Computed values

| Compound | Space group | Case | measured | Method | Remark | Result |
|---|---|---|---|---|---|---|
| hcp Ru | P63/mmc | Sb substituting for Ru, 1 in 36 | - | r²SCAN | - | substitutional energy 0.89 eV |
| Pt$_{5}$Pd | P4/mmm | (110) surface plane, t$_{film}$ = 3.9 Å | - | PBEsol | - | work function φ 5.72 eV |
| Ga$_{2}$Al$_{5}$N$_{7}$ | C2/m | - | - | PET-MAD-S 1.6+D3(BJ) (machine-learned potential) | - | ΔH$_{f}$ -1.19 eV per atom |
| CsGaS$_{3}$ | P2$_{1}$/c | Ge-for-Ga substitution, 1 out of 8 | undoped CsGaS3 (P21/c): band gap 2.78 eV (powder, optical absorption edge) | r2SCAN+rVV10 | - | theoretical largest energy gap near the Fermi level 1.318 eV; theoretical electronic gap between occupied and empty levels 0.604 eV |
| Ca$_{2}$ZrSnS$_{6}$ | P2$_{1}$/c | (010) surface plane, t$_{film}$ = 7.0 Å | - | PBE0@PBE | - | E$_{vac}$ − E$_{VBM}$ 6.87 eV |
| SSc₆SeTe | Cm, #8 | - | - | SG4 | doubtful: it includes the strain energy of another functional's geometry | ΔH$_{f}$ -1.04 eV per atom |
| KCaSbI$_{6}$ | P312 | - | - | PBEsol | - | atomic volume 44.4 Å³/atom |
| Ti$_{2}$IrGe$_{2}$ | P4/mnc | (100) surface plane, t$_{film}$ = 12.8 Å | - | r²SCAN | - | work function φ 3.97 eV |
| RbAgBr3 | I4/m | neutral Br vacancy (4-fold site), 30-atom cell, from the pure elements | - | PET-OMAD-S (machine-learned potential) | - | defect formation enthalpy ΔH$_{f}$ 0.75 eV |
| monoclinic barium orthotitanate | - | Br-for-O substitution (site 1 of 4), 1 out of 16 | - | HSE06 | - | theoretical largest energy gap near the Fermi level 3.134 eV; theoretical electronic gap between occupied and empty levels 2.140 eV; total spin magnetic moment of the cell 1 μ_B; highest spin magnetic moment among all atomic sites 0.469 μ_B |
| MgTi5Ni6 | Immm | - | - | r²SCAN | - | atomic volume 13.6 Å³/atom |
| Pb$_{3}$SnSSe$_{3}$ | Amm2 | neutral vacant Sn site, 32-atom supercell, referenced to the pure elements | - | r²SCAN | - | defect formation enthalpy ΔH$_{f}$ 1.15 eV |
| SrGe2 | R-3m | - | - | LDA | - | theoretical electronic gap between occupied and empty levels 0.000 eV |
| WCr | Pm-3m | (110) surface, 6.4 Å film | - | LDA | - | theoretical E$_{g}$ 0.00 eV |
| Ga2SnBi2 | I4/mmm | - | - | r²SCAN | - | D(E) averaged from about 0.4 eV below to about 0.4 eV above E$_{F}$ 0.503 states/eV per atom |
| Zr$_{3}$CoGe$_{2}$ | Pnma | (100) surface plane, t$_{film}$ = 10.6 Å | - | PBEsol | - | work function φ 4.06 eV |